DFT results

[HISS+SOC] orthorhombic Al2ZnAu2 (010) (Pmmn, #59), 4.3 Å film: calculated VBM–CBM gap = 0.00 eV
[HSEsol] tetragonal BiSnIn (100) (I4mm, #107), 7.2 Å film: work function = 3.90 eV
[hybrid DFT (HSE06)] orthorhombic ZnCd4Se2Te3 (010) (Imm2, #44), 4.4 Å film: conduction band minimum below the vacuum level = 3.38 eV
[DFT (PBEsol)] rhombohedral Sn4Pt2Rh (10-11) (R-3m, #166), 10.9 Å film: work function = 4.33 eV
[mBJ] cubic ZnMg3O4 (P-43m, #215), neutral oxygen vacancy (VO), 32-atom cell: calculated widest DOS gap near the Fermi level EF = 3.696 eV, calculated occupied-unoccupied gap = 3.696 eV
[vdW-DF3-opt2] Sc4GeO8 (C2/m), (100) surface, 5.0 Å film (remark: doubtful: it includes the strain energy of another functional's geometry): surface energy σ = 1.24 J/m2
[optPBE-vdW] Hg5Se3Te2 (Imm2), (100) surface, 8.9 Å film (remark: doubtful: the cells may differ in a second way, such as a distortion that only some of them made, so their differences needn't come from the stated change): ionisation energy = 5.32 eV
[DFT (r2SCAN)] MgLaRhSi2 (I-4m2), Sn substituting for Si, 1 in 10: substitution energy = 0.51 eV
[DFT (PBEsol)] monoclinic Sn3Ga4Co6Ge (C2, #5) (remark: doubtful: it relaxed to a cell whose proportions differ from the given one's by over 8%): magnetization M = 0.11 μB/atom
[DFT (PBEsol)] tetragonal Ga2CoMn (P4/mmm, #123): average DOS within approximately ±0.4 eV of the Fermi level = 0.538 states/eV per atom, spin polarization near the Fermi level = -17.21 %, maximum spin magnetic moment on a single atom = 2.396 Bohr magnetons
[DFT (r2SCAN)] Ni2AgTe3 (P-3m1), neutral Ag-on-Ni antisite (next to 6 Te), 36-atom cell: average outward relaxation of the first-neighbor shell around the defect = 0.230 Å, maximum change in position of a host atom = 0.231 Å
[DFT (PBEsol)] monoclinic NbTa3Ga4O16 (C2, #5): cell volume per atom = 10.6 Å^3/atom
[TASK] In2AsSb (P4/nmm), (101) surface, 8.5 Å film: average DOS within approximately ±0.2 eV of the Fermi level = 0.314 states/eV per atom
[HSEsol] orthorhombic Al2Pd8Hf (001) (Immm, #71), 18.2 Å film: average DOS within approximately ±0.2 eV of the Fermi level = 0.239 states/eV per atom
[DFT (PBEsol)] orthorhombic Nb2Hf2CN2 (010) (Imm2, #44), 4.5 Å film: average DOS within approximately ±0.2 eV of the Fermi level = 0.590 states/eV per atom
[DFT (r2SCAN)] TaNi3 (P63/mmc), V substituting for Ta, 1 in 6: substitution energy = 0.57 eV
[DFT (r2SCAN)] tetragonal Ga2Ti6N (P4/mmm, #123), neutral gallium vacancy (VGa), 36-atom cell, from the pure elements: energy of formation = 3.52 eV
[DFT (r2SCAN)] tetragonal CoRuLaB2 (I-4m2, #119), neutral boron antisite on the ruthenium site (BRu), 25-atom cell: average outward relaxation of the first-neighbor shell around the defect = -0.162 Å, maximum change in position of a host atom = 0.163 Å
[hybrid DFT (HSE06)] Co2AgCu2Al5 (Cm), (010) surface, 6.0 Å film: average DOS within approximately ±0.2 eV of the Fermi level = 0.332 states/eV per atom
[r2SCAN+rVV10] hexagonal AlPd2Y (P6_3/mmc, #194), substitutional cadmium impurity at the aluminum site (CdAl), 1 in 8: substitution energy = 0.87 eV
[DFT (PBEsol)] rhombohedral Mo2W2Nb3 (R-3m, #166): calculated VBM–CBM gap = 0.00 eV
[r2SCAN+D3(BJ)] monoclinic strontium dialuminate (C2/c, #15), substitutional sodium impurity at the strontium site (NaSr), 1 in 4 (remark: doubtful: it includes the strain energy of another functional's geometry): substitution energy = 5.55 eV
[PET-OMat-S (machine-learned potential)] monoclinic AlGa3InSb5 (Cm, #8): cell volume per atom = 31.3 Å^3/atom
[DFT (r2SCAN)] monoclinic NaSbS2 (C2/c), (001) surface, 8.5 Å film: calculated minimum direct band gap = 0.977 eV [expt.: NaSbS2 (alloy, Fm-3m): smallest direct gap 2.0 eV (film, optical absorption)]
[hybrid DFT (HSE06)] Cs2SiH6 (P-3m1), (11-20) surface, 11.5 Å film: calculated VBM–CBM gap = 2.76 eV
[hybrid DFT (HSE06)] TiVO4 (Pmma), (100) surface, 7.6 Å film: magnetization M = 0.17 μB/atom
[HSE06+D3(BJ)] PtS2 (P63mc), sheet, 2 layers (remark: doubtful): ionisation energy = 6.49 eV
[DFT (r2SCAN)] MgZrAg (P4/nmm), (110) surface, 11.6 Å film: surface energy σ = 1.39 J/m2
[DFT (r2SCAN)] CaPd4Ga2Al (R-3m), (10-10) surface, 6.2 Å film: average DOS within approximately ±0.2 eV of the Fermi level = 0.487 states/eV per atom
[DFT (r2SCAN)] orthorhombic Sr4O2TeSe (Amm2, #38) (remark: doubtful: the cell and its end members may not have kept one structure): formation energy referenced to the Cmcm phases of Sr2OTe and Sr2OSe = 8.301 meV per atom
[DFT (LDA)] trigonal Sn2GeS3Se3 (P3m1, #156), substitutional antimony impurity at the selenium site (SbSe) (site 2 of 3), 1 in 12: calculated occupied-unoccupied gap = 0.000 eV
[DFT (r2SCAN)] BiAu4Pd4, slab cut parallel to the (100) plane, about 9 Å thick (on the ordered crystal's own axes), with Cd for the outermost Au: work function = 4.44 eV